With DFT (PBEsol), we obtain for GdZnSi (gadolinium zinc silicide) (space group P-6m2, #187) an elastic constant C12 of 59.05 GPa, an elastic constant C13 of 43.07 GPa, an elastic constant C33 of 129.9 GPa, an elastic constant C44 of 71.52 GPa, a largest spin moment on one atom of 7.050 μB and a Poisson's ratio (Hill average) of 0.193.
With DFT (PBEsol), we obtain for UPtSn (space group F-43m) an elastic constant C12 of 92.93 GPa, an elastic constant C44 of 34.31 GPa, a largest spin moment on one atom of 1.829 μB, a Poisson's ratio (Hill average) of 0.357, a longitudinal speed of sound in a polycrystal of 3.735 km/s and a transverse speed of sound in a polycrystal of 1.763 km/s.
Calculations on the Gd-Au-Pb compound GdAu2Pb (space group Fm-3m, #225) with DFT (r2SCAN) yield an elastic constant C12 of 83.53 GPa, an elastic constant C44 of 34.05 GPa, a largest spin moment on one atom of 7.094 μB and a Poisson's ratio (Hill average) of 0.407.
Calculations on the Co-Ta-Al compound Co2TaAl (space group P4/mmm, #123) (in the Ti2TaAl lattice) with DFT (r2SCAN) yield an elastic constant C12 of 14.41 GPa, an elastic constant C13 of 7.35 GPa, an elastic constant C33 of 100.1 GPa, an elastic constant C44 of 40.05 GPa, a largest spin moment on one atom of 1.435 μB and a Poisson's ratio (Hill average) of 0.090. Experiment gives unstrained Co2TaAl (Fm-3m) an ordered moment of 0.75 μB (for Co).
With DFT-LDA, we obtain for the Ru-Fe-Al compound Ru2FeAl (space group Fm-3m, #225) (remark: not the ground state) an elastic constant C12 of 194.2 GPa, an elastic constant C44 of 162.6 GPa, a largest spin moment on one atom of 2.480 μB, a magnetocrystalline anisotropy (positive for an easy axis) of 0.000 meV/atom, a magnetocrystalline anisotropy per volume (positive for an easy axis) of 0.000 MJ/m³ and an orbital moment of the most magnetic element of 0.080 μB.
With DFT (r2SCAN), we obtain for AlB2-type CrB2 (space group P6/mmm, #191) an elastic constant C12 of 134.2 GPa, an elastic constant C13 of 98.07 GPa, an elastic constant C33 of 393.0 GPa, an elastic constant C44 of 169.6 GPa, a largest spin moment on one atom of 2.079 μB and a Poisson's ratio (Hill average) of 0.184. Experiment gives CrB2 (P6/mmm) a C12 of 117.3 GPa (single crystal, 300 K, rectangular parallelepiped resonance), a C13 of 119.7 GPa (single crystal, 300 K, rectangular parallelepiped resonance), a C33 of 343.3 GPa (single crystal, 300 K, rectangular parallelepiped resonance), a C44 of 143.1 GPa (single crystal, 300 K, rectangular parallelepiped resonance), an ordered moment of 0.5 μB (hexagonal C32 (AlB2-type), single crystal, for Cr, neutron scattering) and a Poisson's ratio of 0.207 (300 K, Hill average of measured elastic constants).
Calculations on AgCrTe2 (silver chromium telluride) (space group R-3m, #166) with DFT (PBEsol) yield an elastic constant C12 of 25.74 GPa, an elastic constant C13 of 41.96 GPa, an elastic constant C33 of 179.3 GPa, an elastic constant C44 of 2.73 GPa, a largest spin moment on one atom of 3.012 μB and a Poisson's ratio (Hill average) of 0.398.
With DFT (PBEsol), we obtain for the Co-Pt compound Co2Pt (space group P-3m1, #164) an elastic constant C12 of 166.8 GPa, an elastic constant C13 of 141.7 GPa, an elastic constant C33 of 426.6 GPa, an elastic constant C44 of 94.60 GPa, a largest spin moment on one atom of 1.764 μB and a Poisson's ratio (Hill average) of 0.292.
With DFT (r2SCAN), we obtain for the Ti-Fe-Ni-Ga compound TiFeNiGa (space group F-43m, #216) (remark: not the ground state) an elastic constant C12 of 128.0 GPa, an elastic constant C44 of 112.7 GPa, a largest spin moment on one atom of 1.360 μB, a Poisson's ratio (Hill average) of 0.280, a longitudinal speed of sound in a polycrystal of 6.024 km/s and a transverse speed of sound in a polycrystal of 3.333 km/s.
Calculations on Heusler VCo2Ga with DFT (PBEsol) yield an elastic constant C12 of 186.8 GPa, an elastic constant C44 of 137.7 GPa, a largest spin moment on one atom of 0.914 μB, a Poisson's ratio (Hill average) of 0.313, a longitudinal speed of sound in a polycrystal of 6.379 km/s and a transverse speed of sound in a polycrystal of 3.327 km/s.
With hybrid DFT (HSE06), we obtain for B1 SrO (remark: doubtful) an elastic constant C12 of 49.70 GPa, a Poisson's ratio (Hill average) of 0.235 and a longitudinal speed of sound in a polycrystal of 5.843 km/s. Experimentally, it has a C12 of 45 GPa (NaCl type, single crystal, 298 K, adiabatic), a Poisson's ratio of 0.21 (cubic, polycrystal, 293 K) and a longitudinal speed of sound of 5.674 km/s (300 K, Hill average of single-crystal elastic constants).
With DFT (PBEsol), we obtain for Heusler-type Mn3Si (remark: doubtful) an elastic constant C12 of 178.4 GPa, an elastic constant C44 of 145.2 GPa, a largest spin moment on one atom of 2.240 μB and a Poisson's ratio (Hill average) of 0.292. In the lab, Mn3Si (Fm-3m) shows an ordered moment of 0.19 μB (single crystal, for Mn, single-crystal neutron diffraction).
With DFT-LDA, we obtain for UAs (uranium arsenide) (space group Fm-3m, #225) an elastic constant C12 of 5.97 GPa, an elastic constant C44 of 13.36 GPa, a largest spin moment on one atom of 1.560 μB and a Poisson's ratio (Hill average) of 0.317. Experiment gives UAs (Fm-3m) an ordered moment of 2.25 μB (for U).
Calculations on Gd2C (gadolinium carbide) (space group R-3m, #166) with DFT (r2SCAN) yield an elastic constant C12 of 37.05 GPa, an elastic constant C13 of 19.05 GPa, an elastic constant C33 of 64.16 GPa, an elastic constant C44 of 14.27 GPa, a largest spin moment on one atom of 7.176 μB and a Poisson's ratio (Hill average) of 0.270.
With DFT (r2SCAN), we obtain for MnRhCoSi (manganese rhodium cobalt silicide) (space group F-43m, #216) an elastic constant C12 of 177.7 GPa, an elastic constant C44 of 122.4 GPa, a largest spin moment on one atom of 3.534 μB, an orbital moment of the most magnetic element of 0.016 μB, a Poisson's ratio (Hill average) of 0.311 and a longitudinal speed of sound in a polycrystal of 6.476 km/s.
With DFT (PBEsol), we obtain for the Ti-Al-Co compound TiAlCo2 (space group P4/mmm, #123) an elastic constant C12 of 102.4 GPa, an elastic constant C13 of 148.3 GPa, an elastic constant C33 of 271.4 GPa, an elastic constant C44 of 113.0 GPa, a largest spin moment on one atom of 0.372 μB and a Poisson's ratio (Hill average) of 0.291. Experimentally, TiAlCo2 (Fm-3m) has an ordered moment of 0.35 μB (for Co).
Calculations on the Fe-Pt-Cu compound FePtCu2 (space group I-4m2, #119) with DFT-LDA yield an elastic constant C12 of 195.2 GPa, an elastic constant C13 of 192.4 GPa, an elastic constant C33 of 282.7 GPa, an elastic constant C44 of 103.6 GPa, a largest spin moment on one atom of 2.777 μB and a magnetocrystalline anisotropy (positive for an easy axis) of 0.192 meV/atom.
Calculations on the Ru-Ga compound Ru3Ga (space group Fm-3m, #225) with DFT (PBEsol) yield an elastic constant C12 of 257.8 GPa, an elastic constant C44 of 135.6 GPa, a largest spin moment on one atom of 0.919 μB and a Poisson's ratio (Hill average) of 0.398.
Calculations on the Ni-Au compound Ni2Au (space group P-3m1, #164) with DFT (PBEsol) yield an elastic constant C12 of 170.6 GPa, an elastic constant C13 of 132.8 GPa, an elastic constant C33 of 299.8 GPa, an elastic constant C44 of 64.87 GPa, a largest spin moment on one atom of 0.617 μB and a Poisson's ratio (Hill average) of 0.357.
With DFT (PBEsol), we obtain for NaCl-type PuSb an elastic constant C12 of 4.35 GPa, an elastic constant C44 of 14.73 GPa, a largest spin moment on one atom of 4.998 μB, a Poisson's ratio (Hill average) of 0.280, a longitudinal speed of sound in a polycrystal of 3.240 km/s and a transverse speed of sound in a polycrystal of 1.793 km/s. When it is measured, the ordered moment is 0.63 μB (for Pu).
With DFT (PBEsol), we obtain for L21 TiCo2Ga an elastic constant C12 of 168.4 GPa, an elastic constant C44 of 126.7 GPa, a largest spin moment on one atom of 0.582 μB, a Poisson's ratio (Hill average) of 0.307, a longitudinal speed of sound in a polycrystal of 6.294 km/s and a transverse speed of sound in a polycrystal of 3.320 km/s.
Calculations on the Au-Rh compound AuRh7 (space group Fm-3m, #225) with DFT (r2SCAN) (remark: doubtful) yield an elastic constant C12 of 198.7 GPa, a Poisson's ratio (Hill average) of 0.293 and a longitudinal speed of sound in a polycrystal of 5.648 km/s.
Calculations on D03 Fe3Si with DFT (r2SCAN) yield an elastic constant C12 of 168.7 GPa, an elastic constant C44 of 130.7 GPa, a largest spin moment on one atom of 2.652 μB and a Poisson's ratio (Hill average) of 0.365. Experimentally, it has a C12 of 156 GPa (single crystal, 293 K, ultrasonic), a C44 of 135 GPa (single crystal, 293 K, ultrasonic) and an ordered moment of 2.4 μB (for Fe).
Calculations on VCo2Si (vanadium cobalt silicide) (space group Fm-3m, #225) with DFT (r2SCAN) yield an elastic constant C12 of 197.8 GPa, an elastic constant C44 of 157.2 GPa, a largest spin moment on one atom of 1.196 μB and a Poisson's ratio (Hill average) of 0.301.